Computed values

InGa4BP6 in P1 / PBEsol+D3(BJ) / calculated widest gap in the density of states around E_F 0.617 eV / calculated energy gap between occupied and unoccupied states 0.617 eV
Ba3Mg4Zn4 in No. 121, Sr-on-Ba substitution (SrBa), site fraction 1/9 / mBEEF / electronic density of states near the Fermi level (within about 0.4 eV) 0.780 states/eV per atom
Pd7ZnSb2As2 in No. 139 / HSE06 (remark: doubtful: it includes the strain energy of another functional's geometry) / heat of formation -0.5 eV/atom
double perovskite Ba2MoNiO6 in Fm-3m / Hartree-Fock (remark: not the ground state) / largest local spin magnetic moment μ_spin 1.913 μ_B; vs measured: ordered moment = 2.04 μB (for Ni, neutron powder diffraction)
chalcopyrite MgSiAs2 in I-42d, Zn substituting for Si, 1 in 10 / N12 / substitutional energy 1.6 eV
MnNiCu2 in I4/mmm, (100) surface, 3.5 Å film / r²SCAN / work function 4.3 eV
Bi2SO6 in No. 15, (001) surface, 7.8 Å thick film / r²SCAN / ionization potential 6.3 eV
YB in No. 166 / AM05 / electronic density of states near the Fermi level (within about 0.4 eV) 0.735 states/eV per atom
SrMg4Ge3 in No. 123, neutral vacancy on the Mg sublattice (VMg), cell size N_atoms = 32 / r²SCAN / electronic density of states near the Fermi level (within about 0.4 eV) 0.202 states/eV per atom
LaRuSi2 in P21/m, Y substituting for La, 1 in 8 / PBEsol / electronic density of states near the Fermi level (within about 0.4 eV) 0.424 states/eV per atom
ordered CsKTe0.75Se0.25 in No. 107 / HSE06 / average volume per atom 46 Å3/atom
Tl2Cr2PbO8 in No. 166, Co-on-Cr substitution (CoCr), site fraction 1/4 / r²SCAN / net spin magnetic moment per cell 1 μ_B / largest local spin magnetic moment μ_spin 0.434 μ_B
2H-tantalum(IV) selenide, Mg-on-Ta substitution (MgTa), site fraction 1/8 / HSE06+D3(BJ) (remark: doubtful: it includes the strain energy of another functional's geometry) / substitutional energy 1.6 eV
6H-SiC in P63mc, Mg substituting for Si (site 3 of 3), 1 in 24 / r²SCAN / substitutional energy 4.2 eV
Ag3PSe4 in P-43m / r²SCAN / lattice parameter a 5.864 Å / density 5.521 g/cm^3 / avg. NN distance r_NN 2.396 Å / average bond length from P to its 4 closest atoms 2.242 Å
Hf3Zr2Nb2N7 in R3m, Sn substituting for Hf (site 2 of 3), 16.7% Sn / PBEsol / lattice parameter a 3.183 Å / cell length c 56.51 Å / average distance from the dopant site to its 6 nearest neighbors 2.967 Å / relative change in volume per atom 4.882 %
Ga6N2P3As in No. 156, neutral vacancy on the As sublattice (VAs), 48-atom host supercell, chemical potentials taken from the elemental phases / vdW-DF3-opt2 (remark: doubtful) / formation energy 2.0 eV
rock-salt tantalum(IV) carbide in No. 225, neutral vacancy on the C sublattice (VC), cell size N_atoms = 32 / PBEsol / electronic density of states near the Fermi level (within about 0.4 eV) 0.325 states/eV per atom
Ta3Nb8 in No. 12, neutral vacancy on the Nb sublattice (VNb) (next to 7 Nb and 1 Ta), cell size N_atoms = 33 / SCAN+rVV10 / electronic density of states near the Fermi level (within about 0.4 eV) 1.303 states/eV per atom
Hf6Fe5Ni in Immm, neutral Hf-on-Fe antisite (site 2 of 3), 24-atom cell / HSE06 / electronic density of states near the Fermi level (within about 0.4 eV) 0.605 states/eV per atom
ordered CaIn0.5Ga0.5N in No. 99, neutral H interstitial (H_i), 24-atom host supercell, chemical potentials taken from the elemental phases / HSE06 (remark: doubtful: it includes the strain energy of another functional's geometry) / formation energy -0.5 eV
AlB2-type vanadium diboride in No. 191 / LDA / electronic density of states near the Fermi level (within about 0.4 eV) 0.410 states/eV per atom
Ir3Se2Te4 in C2/m, (110) surface, 3.9 Å film / LDA (remark: doubtful: it includes the strain energy of another functional's geometry) / surface energy γ 1.2 J/m²
BeAg2SnSe4 in I-4, (100) surface, 5.9 Å film / HSE06 / calculated lowest direct bandgap 0.790 eV
Hf2Au2In in No. 136, Pb-on-In substitution (PbIn), site fraction 1/8 / PBEsol / electronic density of states near the Fermi level (within about 0.4 eV) 0.565 states/eV per atom
ordered Sn0.5Ge0.5S0.5Se1.5 in No. 12, neutral Se-on-Sn antisite defect (SeSn), cell size N_atoms = 24 / HSE06+D3(BJ) / calculated widest gap in the density of states around E_F 0.690 eV / calculated energy gap between occupied and unoccupied states 0.690 eV
ordered In0.8Al0.2N in No. 8, neutral vacancy on the N sublattice (VN) (site 5 of 5), 30-atom host supercell, chemical potentials taken from the elemental phases / PBEsol / formation energy 2.1 eV
ordered Hf0.25Zr0.5Ti0.25N in No. 99, (110) surface, 9.0 Å thick film / PBEsol / work function 2.3 eV
Sr2CaAg2Al7 in No. 12, Cd-on-Al substitution (CdAl) (6-fold site), site fraction 1/21 / PBEsol / electronic density of states near the Fermi level (within about 0.4 eV) 0.416 states/eV per atom
K2TlBr3 in No. 71, (001) surface, 13.9 Å thick film / PBEsol / electron affinity 1.4 eV
TiSi2-type RuAl2, C-on-Al substitution (CAl), site fraction 1/32 / PET-OMat-S (machine-learned potential) / substitutional energy 3.9 eV
RuGa2Al6 in No. 157, neutral N interstitial (N_i), cell size N_atoms = 27 / MVS / electronic density of states near the Fermi level (within about 0.4 eV) 0.235 states/eV per atom